Calculations on Sr4RhAg3 (space group No. 166) with mBEEF yield an electronic density of states near the Fermi level (within about 0.2 eV) of 0.542 states/eV per atom.

With rSCAN, we obtain for cubic SrRuO3 an electronic density of states near the Fermi level (within about 0.2 eV) of 0.236 states/eV per atom, a spin polarisation near the Fermi level of -62.58 % and a maximum local spin moment of 1.527 μ_B. In the lab, SrRuO3 (Pnma) shows an ordered moment of 1.4 μB (for Ru, at a low temperature, by neutron diffraction, on a powder).

With mBEEF, we obtain for TiTaIrNi5 (space group No. 25) ((010)-plane biaxial strain: -0.5%) (remark: doubtful: the average over energy may be far from the value at the Fermi level itself, and can even change the other way) an electronic density of states near the Fermi level (within about 0.2 eV) of 0.332 states/eV per atom.

Calculations on PtAgCuAl (space group No. 47) ((001)-plane biaxial strain: -1.6%) with PBEsol yield an electronic density of states near the Fermi level (within about 0.2 eV) of 0.361 states/eV per atom, an average Fermi velocity of 7.291 10⁵ m/s, an energy difference ΔE with respect to the unstrained lattice of 5.756 meV atom⁻¹ and a mean in-plane stress (negative in compression) of -4.266 GPa.

With HSE06+D3(BJ), we obtain for HfTaSe4 (space group P-3m1) (+1.5% biaxial strain in the (0001) plane) an electronic density of states near the Fermi level (within about 0.2 eV) of 0.322 states/eV per atom.

With HSE06, we obtain for Rh2Pd2SbAs (space group No. 99) (ε = +2% along [110], all other strain components zero) an electronic density of states near the Fermi level (within about 0.2 eV) of 0.125 states/eV per atom.

Calculations on SnGePb4 (space group Cm) (-2% uniaxial strain along [010]) with PBEsol yield an electronic density of states near the Fermi level (within about 0.2 eV) of 0.222 states/eV per atom, an energy difference ΔE with respect to the unstrained lattice of 1.459 meV atom⁻¹ and a uniaxial stress σ (positive in tension) of -0.656 GPa.

Calculations on BaRh2Sn (space group No. 194) with BLYP yield an electronic density of states near the Fermi level (within about 0.2 eV) of 0.662 states/eV per atom.

With PBEsol, we obtain for BaCu2InSe3S (space group No. 8) (-1.5% uniaxial strain parallel to [010]) an electronic density of states near the Fermi level (within about 0.2 eV) of 0.367 states/eV per atom, an energy difference ΔE with respect to the unstrained lattice of 1.219 meV atom⁻¹ and a uniaxial stress σ (positive in tension) of -1.021 GPa.

Calculations on Ca3Hg2As4 (space group No. 12) with WC yield an electronic density of states near the Fermi level (within about 0.2 eV) of 0.119 states/eV per atom.

With HSE06, we obtain for W5Co (space group Cmmm) an electronic density of states near the Fermi level (within about 0.2 eV) of 0.379 states/eV per atom, a spin polarisation near the Fermi level of 18.89 % and a maximum local spin moment of 2.075 μ_B.

Calculations on TaNb4MoC3 (space group No. 8) with r2SCAN yield an electronic density of states near the Fermi level (within about 0.2 eV) of 0.376 states/eV per atom.